PBE run on SnAg3 (Pm-3m, No. 221) finished: Debye temperature from elastic constants = 183.8 K
PBE run on wurtzite Si0.5Ge0.5 (P63mc, No. 186) finished: Debye temperature from elastic constants = 449.7 K
LDA run on nickel (Ni) finished: Debye temperature from elastic constants = 530.4 K [lab value: Debye temperature = 440 K (calorimetric)]
r²SCAN+rVV10 run on CdHgTe2 (P4/mmm) finished: Debye temperature from elastic constants = 181.4 K
PBEsol run on YLaSe3 (P3m1, No. 156) finished: Debye temperature from elastic constants = 178.1 K
PBE+D3(BJ) run on Ag (Fm-3m) finished: Debye temperature from elastic constants = 245.2 K [lab value: Debye temperature = 225 K (fcc)]
PBE run on ZnCuO2 (R3m, No. 160) finished: Debye temperature from elastic constants = 316.1 K
PBEsol run on AlFe2Mn (I4/mmm, No. 139) finished: Debye temperature from elastic constants = 668.5 K
PBE run on ordered InGa0.5Al0.5O3 (Cm, No. 8) finished: Debye temperature from elastic constants = 365.2 K
LDA run on CuAu-ordered Ga2PAs (P-4m2) finished: Debye temperature from elastic constants = 387.5 K
PBE run on ordered Sc0.25Ga0.25Al0.5N (P4mm, No. 99) finished: Debye temperature from elastic constants = 882.9 K
PBEsol run on CdCs4AsP (R3m, No. 160) finished: Debye temperature from elastic constants = 113.7 K
PBE run on Li2SbNbO6 (R-3, No. 148) finished: Debye temperature from elastic constants = 658.5 K
PBEsol run on L10 TiGa (P4/mmm) finished: Debye temperature from elastic constants = 460.0 K
PET-OMat-S (machine-learned potential) run on VTaSi4 (C222, No. 21) finished: Debye temperature from elastic constants = 593.7 K
MACE-MPA-0 (machine-learned potential) run on Ga2In3P5 (Imm2) finished: Debye temperature from elastic constants = 320.4 K
LDA run on In2CN (R-3m, No. 166) finished: Debye temperature from elastic constants = 443.9 K
LDA run on full-Heusler GaMnCo2 finished: Debye temperature from elastic constants = 491.2 K [lab value: Debye temperature = 360 K (L21 full Heusler, single crystal, calorimetric, specific heat)]
PBEsol+D3(BJ) run on B2SbAs (P-4m2, No. 115) finished: Debye temperature from elastic constants = 559.7 K
r2SCAN run on AlIn2Sb3 (I-4m2, No. 119) finished: Debye temperature from elastic constants = 228.0 K
PBE run on ordered Mg0.25Cd0.25Zn0.5Te (P-4m2, No. 115) finished: Debye temperature from elastic constants = 190.7 K
PBEsol run on Ag2Y (P6/mmm, No. 191) finished: Debye temperature from elastic constants = 208.0 K
PET-OMAD-S (machine-learned potential) run on Pd3Be2 (Fmmm, No. 69) finished: Debye temperature from elastic constants = 416.7 K
PBE run on ScAlP2 (P3m1) finished: Debye temperature from elastic constants = 321.1 K
PBEsol run on ordered Mg0.5Zn0.5Se (R3m, No. 160) finished: Debye temperature from elastic constants = 249.5 K
GFN1-xTB (tight binding) run on gallium arsenide (GaAs) (P63/mmc, No. 194) finished: Debye temperature from elastic constants = 204.4 K [lab value: GaAs (zincblende, F-43m): Debye temperature = 344 K (300 K)]
PBE+D3(BJ) run on ordered Hg0.5Mg0.5S (P3m1, No. 156) finished: Debye temperature from elastic constants = 203.5 K
PBE+D3(BJ) run on 1T-palladium ditelluride finished: Debye temperature from elastic constants = 225.1 K [lab value: Debye temperature = 212 K (layered transition metal dichalcogenide, single crystal, calorimetric, relaxation calorimetry)]
PBEsol run on NbWO4 (Cmmm, No. 65) finished: Debye temperature from elastic constants = 574.4 K
r2SCAN run on ordered In0.25Ga0.75P (P3m1, No. 156) finished: Debye temperature from elastic constants = 399.4 K
PBEsol run on NaO3Cl (P21/m, No. 11) finished: Debye temperature from elastic constants = 228.7 K [lab value: NaO3Cl (P213): Debye temperature = 237 K (from elastic constants, ClO3 counted as one unit)]
rev-vdW-DF2 run on herzenbergite (tin monosulfide) finished: Debye temperature from elastic constants = 229.2 K [lab value: Debye temperature = 190 K (effective lattice temperature seen by Sn, high-temperature region, 119Sn Mössbauer recoil-free fraction)]